Simulation summary

In₃Ga₄P₄As₃ [R3m] | r2SCAN | computed energy gap 0.51 eV
N (nitrogen) [Cmcm], at 3 GPa | B1WC | computed energy gap 8.42 eV [lab value: N2 (Pa-3): optical gap = 8.5 eV (film, 6 K, VUV absorption)]
TaFe₂Al [P4/mmm], in the unit cell of VFe₂Al | TPSS | computed energy gap 0.00 eV
Hf₆NO [P-3] | OFR2 | computed energy gap 0.00 eV